Within DFT (PBEsol), InBN2 (P3m1, no. 156) (lattice fixed to that of GaBN2) is found to have a lowest optical phonon frequency at Γ (imaginary shown as negative) of 149.0 cm^-1.

Within PET-MAD-S 1.6 (machine-learned potential), GePb3 (P-4m2, no. 115) is found to have a formation enthalpy of 0.22 eV/atom.

Within PET-OMat-S (machine-learned potential), Hf2VO6 (P-3m1) is found to have a lowest optical phonon frequency at Γ (imaginary shown as negative) of 87.97 cm^-1.

Within r²SCAN+D3(BJ), ordered Ge0.875Si0.125 (Amm2, no. 38) is found to have a volume per atom of 22.2 Å³ per atom.

Within DFT (r2SCAN), InS (indium(II) sulfide) (Fm-3m, no. 225) is found to have a mean density of states in a window of roughly ±0.4 eV centred on EF of 0.416 states/eV per atom.

Ag5As (R32, no. 155) ((0001)-plane biaxial strain: +1.6%) was studied in PET-OMAD-S (machine-learned potential), where its volume per atom equals 17.1 Å³ per atom.

Pb3Mg3S2Se4 (P4mm) was studied in DFT (r2SCAN), where its density equals 6.016 g/cc, its average nearest-neighbor distance ⟨dNN⟩ equals 2.708 Å, its lattice parameter a equals 4.150 Å, its lattice parameter c equals 17.23 Å and its average of the 6 shortest interatomic distances from the Mg site equals 2.846 Å.

Within DFT (PBE), FeB-type manganese monoboride (Pnma, no. 62) (ε_[100] = -1%, uniaxial) is found to have a net spin moment of 0.92 μB per atom. In the lab, unstrained MnB (Pnma) shows a saturation moment per atom of 0.96 μB (0 K).

Within revPBE, NbP (niobium monophosphide) (Fm-3m, no. 225) (remark: doubtful) is found to have a mean density of states in a window of roughly ±0.2 eV centred on EF of 0.765 states/eV per atom and an average vF of 6.546 10⁵ m/s.

Within DFT (r2SCAN), WHf2C3 (I4/mmm, no. 139) is found to have a formation enthalpy of -0.69 eV/atom.

cubic RbCdF3 (Pm-3m) was studied in vdW-DF, where its lowest optical phonon frequency at Γ (imaginary shown as negative) equals 43.72 cm^-1.

Li2W2O7 (lithium ditungstate) (P-1, no. 2) ((001)-plane biaxial strain: -1%) was studied in DFT (PBEsol), where its calculated smallest direct gap equals 3.613 eV. In the lab, unstrained Li2W2O7 (P-1) shows a band gap of 4.03 eV (powder, UV-Vis diffuse reflectance).

MoTi2N3 (Immm, no. 71) was studied in DFT (PBEsol), where its mean density of states in a window of roughly ±0.2 eV centred on EF equals 0.455 states/eV per atom.

α-gallium sesquioxide (ε_[0001] = -1%, uniaxial) was studied in AM05, where its orientationally averaged effective hole mass (harmonic average) equals 1.410 m0.

Within DFT (r2SCAN), Tl2SrPbI6 (C2/m) (-1.5% biaxial strain in the (001) plane) is found to have a lattice parameter a of 15.11 Å, a b-axis lattice constant of 4.631 Å, a lattice parameter c of 12.11 Å, a density of 5.745 g/cc, an average nearest-neighbor distance ⟨dNN⟩ of 3.287 Å and a minimum first-shell distance around I of 3.225 Å.

InCu (Pm-3m, no. 221) was studied in MACE-MPA-0 (machine-learned potential), where its energy per atom referenced to the Imma structure equals 37.53 meV atom⁻¹.

Within DFT (PBEsol), ZrO2 (P42/nmc) is found to have a volume per atom of 11.2 Å³ per atom. Experiment gives it a volume of 11.13 Å³/atom (diffraction).

bixbyite Al2O3 (Ia-3) was studied in MACE-MPA-0 (machine-learned potential), where its volume per atom equals 9.0 Å³ per atom. When Al2O3 (R-3c) is measured, the volume is 8.49 Å³/atom (298 K, diffraction).

ordered Sc0.5Al0.5N (R-3m, no. 166) was studied in DFT (PBEsol) (remark: without LO-TO splitting), where its highest-frequency Γ mode without LO–TO splitting equals 681 cm^-1.

Within DFT (PBE), TaAs (tantalum monoarsenide) (P6_3/mmc, no. 194) (remark: doubtful: it includes the strain energy of another functional's geometry) is found to have an energy per atom referenced to the I41md structure of 82.86 meV atom⁻¹.

Within PET-MAD-S 1.6 (machine-learned potential), AlGa3N3P (P3m1, no. 156) is found to have a lowest optical phonon frequency at Γ (imaginary shown as negative) of 87.72 cm^-1.

ZnMgNBr (R3m, no. 160) (under 0.5 GPa) was studied in HSE06@PBE, where its calculated band gap Eg equals 2.47 eV.

Within HSE06@PBE, NaBi2NbO6 (P4mm) is found to have a calculated smallest direct gap of 2.997 eV.

Within HSE06@PBE, KLaZr2O6 (Imm2) is found to have a calculated smallest direct gap of 5.739 eV.